- AlAs, (110) thin film, approximately 12 Å thick: DFT-PBE ionization potential (IP) 5.24 eV
- α-cristobalite SiO2 in P41212, (001) surface, 8.9 Å film: DFT-PBE ionization potential (IP) 8.15 eV [experiment: SiO2 (amorphous): ionisation energy = 9.4 eV]
- HfO2 in P42/nmc, (100) surface, 3.6 Å film: DFT-PBEsol ionization potential (IP) 6.25 eV
- (11-20)-oriented Ge2Sn surface in No. 164, hydrogen-terminated film, 6.4 Å thick: DFT-PBE ionization potential (IP) 4.65 eV
- ZrNBr in No. 166, 2D sheet, 1 monolayer: PBE+D3(BJ) ionization potential (IP) 6.27 eV
- MoSTe, P at the S position in a sheet, with 8.33% phosphorus: DFT-HSE06 (remark: doubtful) ionization potential (IP) 4.81 eV
- (100)-oriented K2NiF4-type CdRb2Cl4 surface, 13.0 Å thin film: DFT-PBE ionization potential (IP) 6.26 eV
- Co3ZnBr8, 2D sheet: DFT-PBEsol ionization potential (IP) 5.83 eV
- GeAs2-type SiP2, 2D sheet, 2 layers thick: r²SCAN+D3(BJ) ionization potential (IP) 5.75 eV
- (001)-oriented TaNO surface in No. 12, 12.8 Å thin film: HSE06@PBE ionization potential (IP) 6.81 eV
- (10-10)-oriented ordered Cs0.5Rb0.5Cl surface in No. 164, 12.0 Å thin film: DFT-PBE ionization potential (IP) 6.24 eV
- (11-20)-oriented HgCd3SeTe3 surface in No. 160, 6.8 Å thin film: DFT-PBE ionization potential (IP) 5.12 eV
- (010)-oriented Ca2Ge2Se3Te3 surface in No. 8, 7.2 Å thin film: PW91 ionization potential (IP) 4.84 eV
- (010)-oriented ordered Ge0.5Si0.5O2 surface in No. 65, 12.4 Å thin film: DFT-PBEsol ionization potential (IP) 7.85 eV
- CrCl3, Ti at the Cr position in a sheet, 1-in-8 replacement: revPBE ionization potential (IP) 5.37 eV
- ZnPbSe2 in No. 160, 2D sheet, 2 layers thick: PBE+D3(BJ) ionization potential (IP) 5.65 eV
- HfNBr, 2D sheet: PW91 ionization potential (IP) 5.96 eV
- (11-20)-oriented wurtzite ZnSe surface in No. 186, 6.1 Å thin film: DFT-r2SCAN ionization potential (IP) 6.18 eV [experiment: ZnSe (F-43m): ionisation energy = 6.7 eV (approximate value)]
- 3R-WS2 in No. 160, 2D sheet, 3 layers thick: rSCAN (remark: doubtful) ionization potential (IP) 5.26 eV [experiment: WS2 (R3m): ionisation energy = 5.74 eV (film, 1 layer)]
- (010)-oriented Ge2SiC3 surface in No. 8, 9.6 Å thin film: SCAN ionization potential (IP) 4.78 eV
- (11-20)-oriented B2NP surface in No. 156, 8.7 Å thin film: DFT-HSE06 ionization potential (IP) 5.15 eV
- (110)-oriented zinc-blende AlP surface in No. 216, 9.7 Å thin film: DFT-HSE06 ionization potential (IP) 6.26 eV
- (11-20)-oriented ZnCdPF surface in No. 187, 8.1 Å thin film: DFT-PBEsol ionization potential (IP) 5.01 eV
- ordered SnS0.5Se1.5 in No. 11, 2D sheet, 3 layers thick: r²SCAN+D3(BJ) (remark: doubtful) ionization potential (IP) 6.41 eV